First-principles data

With DFT-PBEsol, we obtain for Tl2H4AsPO8 [#5] a hole mass (harmonic mean over directions) of 2.511 m_e.
Calculations on Al5B2P2As5 [R3m] with DFT-r2SCAN yield a hole mass (harmonic mean over directions) of 0.319 m_e.
With optB86b-vdW, we obtain for C2H8ClN5O [P-1] (-3% uniaxial strain along [001]) a hole mass (harmonic mean over directions) of 4.055 m_e.
With LAK, we obtain for 3R-molybdenum diselenide (-2% uniaxial strain along [0001]) a hole mass (harmonic mean over directions) of 0.870 m_e. Experiment gives MoSe2 (P63/mmc) a hole mass of 0.6 m_e (monolayer, 80 K, micro-ARPES).
With DFT (LDA), we obtain for SiGeS4 [#82] a hole mass (harmonic mean over directions) of 1.182 m_e.
Calculations on HfSnPtS6 [P3m1] with r2SCAN+D3(BJ) yield a hole mass (harmonic mean over directions) of 1.336 m_e.
With DFT-r2SCAN, we obtain for ZnTe [P6422] (at 4 GPa) a hole mass (harmonic mean over directions) of 0.302 m_e. When ZnTe (F-43m) at ambient pressure is measured, the hole mass is 0.65 m_e (298 K).
Calculations on ZnLiNaO2 [#156] (-3.6% uniaxial strain along [0001]) with DFT-PBEsol yield a hole mass (harmonic mean over directions) of 1.099 m_e, an energy relative to the unstrained cell of 5.030 meV/atom and a uniaxial stress, positive in tension of -3.870 GPa.
Calculations on AgK5O2Se [#123] with DFT-PBEsol (remark: doubtful) yield a hole mass (harmonic mean over directions) of 2.036 m_e.
Calculations on C14H14Cl2N2OZn [#2] with DFT (LDA) (remark: doubtful) yield a hole mass (harmonic mean over directions) of 1.913 m_e.
With SCAN, we obtain for MoBiN3 [#40] (-1% uniaxial strain along [100]) a hole mass (harmonic mean over directions) of 0.443 m_e.
Calculations on Si2H2Cl4 [P21/c] (+1.5% uniaxial strain along [001], other dimensions held) with DFT-HSE06 (remark: doubtful) yield a hole mass (harmonic mean over directions) of 7.207 m_e.
Calculations on NbTaK2O6 [#8] with TASK (remark: doubtful) yield a hole mass (harmonic mean over directions) of 1.688 m_e.
Calculations on wurtzite cadmium selenide [#186] (-2.4% uniaxial strain along [1-100]) with DFT-r2SCAN yield a hole mass (harmonic mean over directions) of 0.276 m_e, an energy relative to the unstrained cell of 2.148 meV/atom and a uniaxial stress, positive in tension of -0.965 GPa. As measured, unstrained CdSe (P63mc) has a hole mass of 0.6 m_e.
With DFT (LDA), we obtain for KO (potassium peroxide) [#64] (-0.75% uniaxial strain along [100]) (remark: doubtful) a hole mass (harmonic mean over directions) of 3.528 m_e.
Calculations on Au2AsPO8 [#81] with DFT-PBEsol yield a hole mass (harmonic mean over directions) of 2.856 m_e.
With DFT (LDA), we obtain for Zn3Pb3S2Se4 [#8] a hole mass (harmonic mean over directions) of 0.544 m_e.
Calculations on C24H12Cl6 [#2] with TASK (remark: doubtful) yield a hole mass (harmonic mean over directions) of 3.629 m_e.
With WC, we obtain for ScTlF6 [#148] (remark: doubtful) a hole mass (harmonic mean over directions) of 5.232 m_e.
With TPSS, we obtain for TlAgNa2F6 [#146] (remark: doubtful) a hole mass (harmonic mean over directions) of 6.405 m_e.
With DFT-r2SCAN, we obtain for YVO4 (yttrium orthovanadate) [#141] (remark: doubtful) a hole mass (harmonic mean over directions) of 4.208 m_e.
With HLE16, we obtain for CdMgRb2F6 [#225] (+2% biaxial strain in the (001) plane, other dimensions held) (remark: doubtful) a hole mass (harmonic mean over directions) of 4.923 m_e.
Calculations on SnBi2HfO6 [R3] with DFT-PBEsol yield a hole mass (harmonic mean over directions) of 0.719 m_e, a shear modulus (Hill average) of 17.76 GPa, a Young's modulus (Hill average) of 49.44 GPa, an elastic constant C11 of 166.0 GPa and an elastic constant C12 of 142.9 GPa.
With BLYP, we obtain for Al4HgAs4Se [#160] (on the lattice of HgGa4As4Se) a hole mass (harmonic mean over directions) of 0.297 m_e.